{"formula": "Ga2GeTe4", "sg": "I-4", "xc": "r2SCAN+rVV10", "volume [Å³/atom]": 33.0}
{"formula": "Pd20Zn3P6", "sg": "Fm-3m", "xc": "r2SCAN", "volume [Å³/atom]": 14.8}
{"formula": "HfTiO4", "sg": "Cmmm", "xc": "r2SCAN", "bulk modulus [GPa]": 232, "measured": "HfTiO4 (columbite-type (alpha-PbO2), disordered cations, Pbcn): bulk modulus 147 GPa (ceramic, 300 K, high-pressure x-ray diffraction)"}
{"formula": "HfP2", "sg": "Pnma", "xc": "r2SCAN", "net moment [μB/atom]": 0.00}
{"formula": "BaIn2Sb4", "sg": "Pnma", "xc": "r2SCAN+rVV10", "energy of formation [eV/atom]": -0.50}
{"formula": "Gd2Mn2O7", "sg": "Fd-3m", "xc": "r2SCAN", "largest atomic moment [μB]": 6.81, "magnetisation [T]": 1.87, "lead of parallel spins over the best other order [meV per magnetic atom]": 4}
{"formula": "AgMgCl3", "sg": "R-3", "xc": "HSE06", "calculated band gap [eV]": 4.61}
{"formula": "Tm6Fe2Tl", "sg": "Immm", "xc": "r2SCAN", "shear modulus [GPa]": 31, "Young's modulus [GPa]": 80}
{"formula": "Hf5ZrC4", "sg": "C2/m", "xc": "r2SCAN", "bulk modulus [GPa]": 178}
{"formula": "Li16Fe8CrB7O32", "sg": "P1", "xc": "r2SCAN+U", "volume [Å³/atom]": 9.6}
{"formula": "LiNi3AlO5", "sg": "Cm", "xc": "r2SCAN+U", "density [g/cm³]": 5.55, "energy above competing phases [meV/atom]": 43}
{"formula": "Y2Cu2Ag", "sg": "P4/mbm", "case": "(221) surface", "xc": "r2SCAN+rVV10", "work function [eV]": 3.20}
{"formula": "Cu2CdGeTe2S2", "sg": "Fmm2", "xc": "HSE06", "calculated least direct gap [eV]": 0.80, "calculated band gap with spin-orbit coupling [eV]": 0.72}
{"formula": "Ca2CuAg", "sg": "Amm2", "case": "(001) surface", "xc": "RPBE", "adsorption energy of H by RPBE [eV]": -0.258, "adsorption energy of CO by RPBE [eV]": -0.79, "adsorption energy of H less that of CO by RPBE [eV]": 0.53}
{"formula": "KBiClF3", "sg": "Pbca", "xc": "r2SCAN", "calculated least direct gap [eV]": 5.45}
{"formula": "inverse spinel Zn2SnO4", "sg": "Imma", "case": "(110) surface", "xc": "r2SCAN", "surface energy [J/m2]": 1.19}
{"formula": "HgCd2Te2Se", "sg": "I-4m2", "case": "(001) surface", "xc": "r2SCAN+rVV10", "remark": "may be polar", "surface energy [J/m2]": 1.12}
{"formula": "CuNbO3", "sg": "C2/m", "xc": "r2SCAN+rVV10", "energy of formation [eV/atom]": -2.16}
{"formula": "gamma-CuI", "sg": "F-43m", "xc": "r2SCAN", "energy of formation [eV/atom]": -0.19, "measured": "formation enthalpy -67.9 kJ/mol, or -0.352 eV/atom (298.15 K)"}
{"formula": "Ba2ZnAs2", "sg": "Ibam", "xc": "the study of doping limits (r2SCAN+rVV10, against HSE06's band edges)", "n-type doping limit below the conduction-band bottom [eV]": 0.187, "p-type doping limit above the valence-band top [eV]": -0.34}
{"formula": "NaSmGeO4", "sg": "Pnma", "xc": "r2SCAN", "density [g/cm³]": 5.07, "energy above competing phases [meV/atom]": -23, "measured": "NaSmGeO4 (Pna21): density 5.13 g/cm³ (single crystal, X-ray density, X-ray diffraction)"}
{"formula": "Mg4TeSe3", "sg": "R3m", "xc": "r2SCAN+U, scaled to measurement", "energy of Mn²⁺'s emission from r2SCAN+U [eV]": 2.39}
{"formula": "Sr2ReN3", "sg": "Cmce", "case": "without spin polarization", "xc": "r2SCAN", "density [g/cm³]": 6.53, "cohesive energy [eV/atom]": 5.06, "states at Fermi level [per eV per atom]": 0.376}
{"formula": "LiAgTiF6", "sg": "P-31c", "xc": "r2SCAN", "shear modulus [GPa]": 15, "Young's modulus [GPa]": 40}